Calculated properties

Within SevenNet-0 (machine-learned potential), SrMgAl3 (I-4m2) is found to have a mean atomic volume of 24 Å³/atom.
HfMo5 (Cmmm) was studied in DFT-PBEsol, where its mean atomic volume equals 16 Å³/atom.
AuBe5-type LuCu5 was studied in r2SCAN-L, where its mean atomic volume equals 14 Å³/atom.
Within DFT-PBEsol, HfSnO4 (P-4m2) (at 6 GPa) is found to have a mean atomic volume of 11 Å³/atom.
Within rigid-ion Morse (force field), Ca4Ti3O10 (I4/mmm) (at 20 GPa) is found to have a mean atomic volume of 11 Å³/atom.
Hf3VMoC5 (Cm) was studied in DFT-HSE06, where its mean atomic volume equals 11 Å³/atom.
Within DFT-r2SCAN, AgInSeS (R3m) is found to have a mean atomic volume of 21 Å³/atom.
Within DFT-PBEsol, Ta2FeSi2 (P4/mbm) (at 4 GPa) is found to have a mean atomic volume of 14 Å³/atom.
Ni4Cu5 (I4/mmm) was studied in DFT-HSE06 (remark: doubtful), where its mean atomic volume equals 12 Å³/atom.
Within PET-MAD-S 1.6 (machine-learned potential), eta-AuSn4 (Ccce) (+2% biaxial strain in the (001) plane) is found to have a mean atomic volume of 26 Å³/atom. Experimentally, unstrained AuSn4 (Aea2) has a volume of 24.84 Å³/atom (diffraction).
MgZnSSe (P63mc) was studied in PET-OMat-S (machine-learned potential), where its mean atomic volume equals 23 Å³/atom.
ZrGeO4 (I41/a) (-1% biaxial strain in the (001) plane) was studied in PET-OMat-S (machine-learned potential), where its mean atomic volume equals 11 Å³/atom. As measured, unstrained ZrGeO4 (I41/a) has a volume of 10.41 Å³/atom (diffraction).
K2LiMnH6 (P-3m1) was studied in r2SCAN+rVV10, where its mean atomic volume equals 13 Å³/atom.
Pt3In (I4/mmm) (+0.8% uniaxial strain along [110]) was studied in HSE03, where its mean atomic volume equals 16 Å³/atom. Measurements on unstrained Pt3In (Pm-3m) find a volume of 15.86 Å³/atom (diffraction).
Within WC, Ru4PtGa5 (P4/mmm) is found to have a mean atomic volume of 14 Å³/atom.
Within DFT-r2SCAN, Sc4Ag2MgAl (R-3m) (+1.5% uniaxial strain along [11-20]) is found to have a mean atomic volume of 21 Å³/atom.